First-principles data

Compound	Space group	System	Theory	Remark	Result	experimental value
LaLuN$_{2}$	#123	-	LDA	-	lattice parameter along the a axis 3.516 Å; c 4.974 Å; density 9.234 g/cm3; average nearest-neighbor distance 2.486 Å; minimum nearest-neighbour distance 2.486 Å	-
AlGaAs2	P4/mmm	(110) surface, 13.4 Å film	PBE+D3(BJ)	-	computed E$_{g}$ 0.00 eV	-
In4Se3S	P3m1	neutral Se vacancy (site 2 of 3), 32-atom cell, from the pure elements	PET-OMat-S (machine-learned potential)	doubtful: it includes the strain energy of another functional's geometry	energy of formation 2.04 eV	-
ordered InGa$_{0.5}$Al$_{0.5}$O$_{3}$	#146	Hg$_{\mathrm{Al}}$, 1 out of 4	PBE	-	computed largest energy gap near the Fermi level 1.079 eV; computed occupied-unoccupied gap 0.000 eV	-
CoNiGeSi	#4	(100)-oriented surface, slab thickness = 9.1 Å	r2SCAN+rVV10	-	E$_{vac}$ − E$_{F}$ 4.68 eV	-
ordered In$_{0.75}$Ga$_{0.25}$P	#1	-	WC	-	computed E$_{g}$ 0.40 eV	In0.75Ga0.25P (P63mc): band gap = 1.6 eV (nanostructure, 10 K, photoluminescence assigned to band-to-band emission)
CdI2-type TiTe$_{2}$	-	sheet, 1L nanosheet	PBEsol+D3(BJ)-ATM	-	DOS near E$_{F}$ (about ±0.2 eV) 0.507 states/eV per atom	-
Ag$_{6}$InSn	#123	V$_{\mathrm{Ag}}^{0}$ (next to 8 Ag and 4 Sn), 32-atom simulation cell	PBEsol	doubtful	DOS near E$_{F}$ (about ±0.4 eV) 0.291 states/eV per atom	-
Sb2SeSTe	P2/m	-	r2SCANh	-	computed largest energy gap near the Fermi level 1.016 eV; computed occupied-unoccupied gap 1.016 eV	-
AuCuSn$_{2}$	#164	(10$\bar{1}$0)-oriented surface, slab thickness = 3.7 Å	PBEsol	-	surface energy per unit area 0.70 J/m^2	-
In$_{5}$GaTe$_{2}$Se$_{4}$	-	sheet	LDA	-	electron effective mass m* 0.16 m_e	-
NiCu5	Cmmm	(010) surface, 10.6 Å film	MACE-MPA-0 (machine-learned potential)	-	surface energy per unit area 1.41 J/m^2	-
Ca$_{4}$SiI$_{2}$Br$_{2}$	#111	-	PET-OMAD-S (machine-learned potential)	doubtful: the cell and its end members may not have kept one structure	energy of mixing ΔE$_{mix}$ (reference states: Ca$_{4}$SiBr$_{4}$ and Ca$_{4}$SiI$_{4}$, both in space group P$\bar{4}$3m) -0.641 meV atom⁻¹	-
ordered In$_{0.5}$Ga$_{0.5}$Sb	#156	-	PBEsol	doubtful	Voigt–Reuss–Hill shear modulus 22.01 GPa; Young's modulus E in the Hill approximation 57.14 GPa; C$_{11}$ 75.69 GPa; C$_{12}$ 36.69 GPa; C$_{13}$ 25.68 GPa; C$_{33}$ 97.68 GPa	-
ordered Zr$_{0.5}$Ti$_{0.5}$O$_{2}$	#12	(100)-oriented surface, slab thickness = 12.1 Å	PBEsol	-	ionization potential (IP) 7.39 eV	-
ZnO	-	(10$\bar{1}$0)-oriented surface, slab thickness = 5.7 Å	PBEsol	-	ionization potential (IP) 5.94 eV	ionisation energy = 7.82 eV ((10-10) face)
CaMgNi$_{4}$	#216	Cu$_{\mathrm{Ni}}$, 1 out of 16	PBEsol	-	ΔE$_{sub}$ 0.08 eV	-
WTiSiGe	#25	Ge$_{\mathrm{W}}^{0}$, 32-atom simulation cell	r²SCAN	-	DOS near E$_{F}$ (about ±0.4 eV) 0.431 states/eV per atom	-
Li2MnCoAs2	P-4m2	(001) surface, 12.4 Å film	PBEsol	doubtful	DOS near E$_{F}$ (about ±0.2 eV) 0.575 states/eV per atom; spin polarization near the Fermi level -16.27 %; largest local magnetic moment (spin contribution) 2.370 μ_B	-
VW3	Cmmm	-	LDA	-	DOS near E$_{F}$ (about ±0.2 eV) 0.491 states/eV per atom; ⟨v$_{F}$⟩ 6.163 10⁵ m/s	-
Ga$_{3}$Al$_{3}$PAs$_{5}$	#156	-	r²SCAN	-	computed largest energy gap near the Fermi level 1.530 eV; computed occupied-unoccupied gap 1.530 eV	-
ordered GaTe$_{0.25}$Se$_{0.75}$	#10	-	PBE+rVV10L	doubtful: it includes the strain energy of another functional's geometry	ΔE$_{f}$ -0.48 eV per atom	-
SnSi$_{5}$	#156	-	PET-MAD-S 1.6 (machine-learned potential)	-	mean atomic volume 22.4 Å³ per atom	-
ordered CdS$_{0.25}$Te$_{0.25}$Se$_{0.5}$	#6	-	Stillinger-Weber (force field)	-	Voigt–Reuss–Hill shear modulus 29.17 GPa; Young's modulus E in the Hill approximation 73.67 GPa; highest Γ-point phonon frequency of the simulation cell 353.0 1/cm; energy of mixing ΔE$_{mix}$ (reference states: Cd$_{4}$SSe$_{3}$ and Cd$_{4}$STe$_{3}$, both in space group Pmm2) 8.651 meV atom⁻¹; Poisson's ratio (Hill) 0.263; polycrystalline longitudinal sound velocity 4.020 km/s	-